DFT results

We ran SevenNet-0 (machine-learned potential) on the lanthanum scandium oxide La₃ScO₆ in P3m1, #156 (remark: without LO-TO splitting) and found that its top optical phonon is 610 cm⁻¹.
When the lanthanum yttrium scandium oxide LaYSc₂O₆ in P4/mmm, #123 is calculated with MACE-MPA-0 (machine-learned potential) (remark: without LO-TO splitting), the top optical phonon is 803 cm⁻¹.
We ran MACE-MPA-0 (machine-learned potential) on Ba3Hf2ZrO9 in P-3m1 (remark: without LO-TO splitting) and found that its top optical phonon is 746 cm⁻¹.
When Cs₃BrI₂ in P4/mmm, #123 (+1.5% biaxial strain in the (001) plane, other dimensions held) is calculated with DFT (PBEsol) (remark: without LO-TO splitting), the top optical phonon is 84 cm⁻¹.
We ran DFT (PBE) on ordered Rb₀.₅K₀.₅H in P4/mmm, #123 (remark: without LO-TO splitting) and found that its top optical phonon is 626 cm⁻¹.
We ran GFN1-xTB (tight binding) on Co₃NiGeSi₃ in R3, #146 (remark: without LO-TO splitting) and found that its top optical phonon is 392 cm⁻¹.
We ran DFT-LDA on α-tantalum hemicarbide (-2.4% biaxial strain in the (0001) plane) (remark: without LO-TO splitting) and found that its top optical phonon is 715 cm⁻¹.
When ordered Cd₀.₁₂₅Hg₀.₁₂₅Zn₀.₇₅S in P3m1, #156 is calculated with PET-OMAD-S (machine-learned potential) (remark: without LO-TO splitting), the top optical phonon is 341 cm⁻¹.
We ran PBE+D3(BJ) on HfSSe in P3m1, #156 (+4.5% uniaxial strain along [0001]) (remark: without LO-TO splitting) and found that its top optical phonon is 303 cm⁻¹.
We ran DFT-LDA on ordered AlP₀.₅As₀.₅ in P3m1, #156 (+3% uniaxial strain along [0001]) (remark: without LO-TO splitting) and found that its top optical phonon is 443 cm⁻¹.
We ran DFT (PBE) on CrTaO₄ (chromium tantalate) in Cmmm, #65 (-3% biaxial strain in the (001) plane, other dimensions held) (remark: without LO-TO splitting) and found that its top optical phonon is 840 cm⁻¹.
When a sheet of HfBiCl (+3% biaxial strain in its plane) is calculated with PET-OMat-S (machine-learned potential) (remark: without LO-TO splitting), the top optical phonon is 247 cm⁻¹.
When Y2Sc3N5 in R-3m is calculated with PET-OMat-S+D3(BJ) (machine-learned potential) (remark: without LO-TO splitting), the top optical phonon is 611 cm⁻¹.
When Al₃PAs₂ in P3m1, #156 (at 4 GPa) is calculated with DFT (PBEsol) (remark: without LO-TO splitting), the top optical phonon is 450 cm⁻¹.
When trigonal Se in P3221 (+4.5% shear strain between [1-100] and [0001]) is calculated with PBE+D3(BJ) (remark: without LO-TO splitting), the top optical phonon is 206 cm⁻¹. Experimentally, unstrained Se (chain-structured selenium, P3121) has a highest zone-centre phonon of 236 cm⁻¹ (powder, Raman spectroscopy).
We ran PET-MAD-S 1.6 (machine-learned potential) on the strontium bismuth hydride Sr₂BiH in P4/mmm, #123 (remark: without LO-TO splitting) and found that its top optical phonon is 708 cm⁻¹.
When kotulskite (palladium monotelluride) is calculated with WC (remark: without LO-TO splitting), the top optical phonon is 184 cm⁻¹.
When the barium yttrium hafnium oxide BaY₂HfO₆ in R32, #155 is calculated with MACE-MPA-0 (machine-learned potential) (remark: without LO-TO splitting), the top optical phonon is 652 cm⁻¹.
When ordered Ge₀.₃₇₅Si₀.₆₂₅ in Cm, #8 (-0.75% uniaxial strain along [100]) is calculated with GFN1-xTB (tight binding) (remark: without LO-TO splitting), the top optical phonon is 442 cm⁻¹.
We ran PBEsol+D3 on ordered Cd₀.₅Hg₀.₅S₀.₅Se₀.₅ in P3m1, #156 (+1.6% uniaxial strain along [0001], other dimensions held) (remark: without LO-TO splitting) and found that its top optical phonon is 278 cm⁻¹.
We ran PET-MAD-S 1.6 (machine-learned potential) on a freestanding sheet of TiS₂ (titanium disulfide) (on the lattice of SnS2) (remark: without LO-TO splitting) and found that its top optical phonon is 317 cm⁻¹.
When a freestanding sheet of IrO₂ (iridium oxide) (+1% biaxial strain in its plane) is calculated with DFT (PBEsol) (remark: without LO-TO splitting), the top optical phonon is 548 cm⁻¹.
When rutile SnO2 in P42/mnm (+3.6% biaxial strain in the (001) plane, other dimensions held) is calculated with DFT (PBEsol) (remark: without LO-TO splitting), the top optical phonon is 650 cm⁻¹. When unstrained SnO2 (rutile, P42/mnm) is measured, the highest zone-centre phonon is 779.5 cm⁻¹ (powder, 80 K, Raman spectroscopy).
When cubic perovskite barium titanate (-0.8% biaxial strain in the (001) plane) is calculated with rigid-ion Morse (force field) (remark: without LO-TO splitting), the top optical phonon is 652 cm⁻¹. Experiment gives unstrained BaTiO3 (P4mm) a highest zone-centre phonon of 515 cm⁻¹ (single crystal, Raman).
When AgIn in P-6m2 (+2.25% uniaxial strain along [11-20], other dimensions held) is calculated with PET-MAD-S 1.6 (machine-learned potential) (remark: without LO-TO splitting), the top optical phonon is 138 cm⁻¹.
When ordered ZnS₀.₅Te₀.₅ in P3m1, #156 is calculated with DFT (PBEsol) (remark: without LO-TO splitting), the top optical phonon is 298 cm⁻¹.
When La2FeGaO6 in P4/mmm is calculated with MACE-MPA-0 (machine-learned potential) (remark: without LO-TO splitting), the top optical phonon is 581 cm⁻¹.
We ran SevenNet-l3i5 (machine-learned potential) on ScAlO₃ (scandium aluminate) in R32, #155 (remark: without LO-TO splitting) and found that its top optical phonon is 670 cm⁻¹.
When L10 CuNi in P4/mmm, #123 (+3% uniaxial strain along [100]) is calculated with PET-MAD-S 1.6 (machine-learned potential) (remark: without LO-TO splitting), the top optical phonon is 289 cm⁻¹.
When PdCuCoSn in Pmm2 is calculated with PET-OMat-S (machine-learned potential) (remark: without LO-TO splitting), the top optical phonon is 216 cm⁻¹.
When orthorhombic tridymite (silica) in C222₁, #20 (+2.4% uniaxial strain along [100], other dimensions held) is calculated with DFT (PBE) (remark: without LO-TO splitting), the top optical phonon is 1230 cm⁻¹. Experimentally, unstrained SiO2 (P42/mnm) has a highest zone-centre phonon of 966.2 cm⁻¹ (Raman).
We ran MACE-MPA-0 (machine-learned potential) on PdTe₂ (palladium ditelluride) in P3̄m1, #164 (-1% uniaxial strain along [1-100]) (remark: without LO-TO splitting) and found that its top optical phonon is 155 cm⁻¹.